Simulation summary

At the GGA-PBE level, cobalt nickel silicide (Co₃Ni₂Si₁₀) (C2/m, monoclinic) (under uniaxial strain of -1.5% in the [010] direction) shows a density of states N(E) averaged over approximately E_F ± 0.4 eV of 0.220 states/eV per atom, an energy relative to the unstrained structure of 1.770 meV/atom and a uniaxial stress (tension positive) of -2.960 GPa.

At the PET-OMAD-S+D3(BJ) (machine-learned potential) level, RbCa₂AsSe (I4̄m2, tetragonal) shows an elastic modulus C11 of 29.47 GPa, an elastic modulus C12 of 39.41 GPa, an elastic modulus C13 of 18.95 GPa, an elastic modulus C33 of 62.25 GPa and an elastic modulus C44 of -3.24 GPa.

At the GGA-PBEsol level, ZrSi₃O₈ (Fmm2, orthorhombic) shows a theoretical minimum vertical band gap of 4.961 eV.

According to GFN1-xTB (tight binding), GaB₄N₅ (R3m, rhombohedral) (remark: without LO-TO splitting) has a highest-frequency Γ mode without LO–TO splitting of 1137 cm-1.

According to MACE-MPA-0+D3(BJ) (machine-learned potential), rutile TiO₂ (P4₂/mnm, tetragonal) (biaxially strained by -1.5% in the (001) plane) has an energy relative to the unstrained structure of 5.191 meV/atom and an average in-plane stress (tensile positive) of -5.374 GPa.

At the PBE+D3(BJ) level, alpha-Hg₃S₂Cl₂ (at 1 GPa) (remark: without LO-TO splitting) shows a highest-frequency Γ mode without LO–TO splitting of 301 cm-1.

At the PBE+D3 level, rocksalt GaN shows a G_VRH of 149.9 GPa, a Hill Young's modulus E_H of 365.6 GPa, a ΔE relative to the WZ phase of 449.9 meV/atom, an isotropic Poisson ratio (VRH) of 0.219 and a longitudinal acoustic velocity (polycrystalline average) of 7.612 km s⁻¹. In the lab, GaN (P63mc) shows a shear modulus of 123 GPa (isotropic average of measured elastic constants), a Young's modulus of 295 GPa (nanoindentation), a Poisson's ratio of 0.255 (isotropic average of measured elastic constants) and a longitudinal speed of sound of 7.8 km/s (from the single-crystal elastic constants).

According to MACE-MPA-0 (machine-learned potential), Na6S5O (P3) has a G_VRH of 12.21 GPa, a Hill Young's modulus E_H of 31.80 GPa, an elastic modulus C11 of 47.99 GPa, an elastic modulus C12 of 23.19 GPa, an elastic modulus C13 of 12.15 GPa and an elastic modulus C33 of 51.41 GPa.

According to GGA-PBEsol, Mg₃In₂GeO₈ (Cm, monoclinic) (fixed Cd₃In₂GeO₈ cell) has a theoretical minimum vertical band gap of 1.368 eV.

At the CHGNet 0.3.0 (machine-learned potential) level, PbCaFeNbO6 (F-43m) (remark: not the ground state) shows a lowest optical phonon frequency at Γ (imaginary shown as negative) of -203.9 cm-1.

According to HSE, Be₂Zn₂SeSTe₂ (P3m1, trigonal) has a theoretical E_g of 1.89 eV.

According to revPBE, Zr₅C₂N₃ (C2/m, monoclinic) (fixed Ti₅C₂N₃ cell) has a density of states N(E) averaged over approximately E_F ± 0.2 eV of 0.224 states/eV per atom.

At the r²SCAN level, cubic BaPbO₃ (Pm3̄m, cubic) shows an average volume per atom of 16.0 Å3/atom. Experiment gives BaPbO3 (C2/m) a volume of 15.47 Å³/atom (diffraction).

According to GGA-PBEsol, zinc nickel telluride (ZnNiTe₂) (P3̄m1, trigonal) has a formation energy per atom of -0.12 eV per atom.

According to GW (G0W0@PBE), aluminum nitride (AlN) (Fm3̄m, cubic) has a theoretical minimum vertical band gap of 7.566 eV. When AlN (F-43m) is measured, the smallest direct gap is 5.93 eV (film, spectroscopic ellipsometry).

According to GGA-PBEsol, GeSi₂ (Imm2, orthorhombic) (at 1 GPa) has a distance from silicon to the furthest atom in its first coordination sphere of 2.399 angstrom and a volume change of -1.128 %.

At the GGA-PBEsol level, hafnium niobium titanium carbide (Hf₂Nb₂TiC₅) (I4mm, tetragonal) (at 6 GPa) shows a lattice parameter along the a axis of 3.156 angstrom, a c of 22.19 angstrom, a volumetric mass density of 9.775 g/cm³, an avg. NN distance r_NN of 2.184 angstrom, a shortest bond length from Nb to its first coordination sphere of 2.118 angstrom and a distance from niobium to the furthest atom in its first coordination sphere of 2.277 angstrom.

According to PBEsol+D3(BJ), magnesium zinc oxide (Mg₂ZnO₃) (P3̄m1, trigonal) (-1.5% uniaxial deformation along [0001], cell otherwise fixed) has an energy relative to the unstrained structure of 2.257 meV/atom and a uniaxial stress (tension positive) of -5.245 GPa.

At the GGA-PBEsol level, Na₂ZnGeO₄ (P3̄m1, trigonal) shows a formation energy per atom of -1.04 eV per atom.

According to GGA-PBE, KB₂C₆ (Amm2, orthorhombic) (+1.5% uniaxial deformation along [010], cell otherwise fixed) (remark: doubtful) has an energy relative to the unstrained structure of 3.289 meV/atom.

According to RPBE, indium aluminum oxide (In₃AlO₆) (R3, rhombohedral) has a conduction-band effective mass of 0.20 m_e.

According to DFT-LDA, Al₂PSb (R3m, rhombohedral) (remark: without LO-TO splitting) has a highest-frequency Γ mode without LO–TO splitting of 420 cm-1.

According to DFT-LDA, indium gallium telluride (InGa₃Te₄) (P3m1, trigonal) (biaxially strained by +2% in the (0001) plane) has a density of states N(E) averaged over approximately E_F ± 0.2 eV of 0.026 states/eV per atom, an energy relative to the unstrained structure of 6.196 meV/atom and an average in-plane stress (tensile positive) of 1.542 GPa.

According to GGA-PBEsol, Ga3NPAs (Cm) (+1% biaxial strain in the (001) plane) has a distance from gallium to the furthest atom in its first coordination sphere of 2.445 angstrom and an out-of-plane strain normal to (001) of -0.820 %.

According to PET-OMat-S (machine-learned potential), MnPdCo2 (P4mm) has a bulk modulus of 162 GPa.

According to GGA-PBE, indium gallium aluminum oxide (In₂GaAlO₆) (P6̄m2, hexagonal) (+1.5% shear deformation between [0001] and [112̄0]) (remark: doubtful) has a reciprocal of the direction-averaged inverse hole effective mass of 1.924 m_e.

At the HSE06@PBE level, tungsten molybdenum selenide (W₃MoSe₈) (Pmm2, orthorhombic) (under uniaxial strain of -0.8% in the [100] direction) shows a theoretical minimum vertical band gap of 1.521 eV.

According to GGA-PBE, platinum silicide (PtSi) (Pm3̄m, cubic) (at 1.5 GPa) has an average volume per atom of 14.6 Å3/atom. Measurements on PtSi (Pnma) at ambient pressure find a volume of 14.95 Å³/atom (diffraction).

According to PBE+D4, simple cubic Se (at 4 GPa) has a theoretical E_g of 0.00 eV. Experiment gives Se (P3121) at ambient pressure a band gap of 1.8 eV (0 K).

According to PET-OMAD-S (machine-learned potential), barium lanthanum tantalum oxide (Ba₂LaTaO₆) (R3̄, rhombohedral) (remark: without LO-TO splitting) has a highest-frequency Γ mode without LO–TO splitting of 744 cm-1.

According to PBE+D2, LiVC₂O₆ (R32, rhombohedral) has a density of states N(E) averaged over approximately E_F ± 0.2 eV of 0.473 states/eV per atom, a spin polarisation of the electronic states near the Fermi level of 100 % and a largest on-site spin moment of 1.565 μB.

At the DFT-LDA level, indium aluminum nitride (InAlN₂) (P3m1, trigonal) shows a volumetric mass density of 5.608 g/cm³, an avg. NN distance r_NN of 1.937 angstrom, a lattice parameter along the a axis of 3.278 angstrom, a c of 5.404 angstrom and an avg. NN distance at the In site (4 neighbors) of 2.097 angstrom.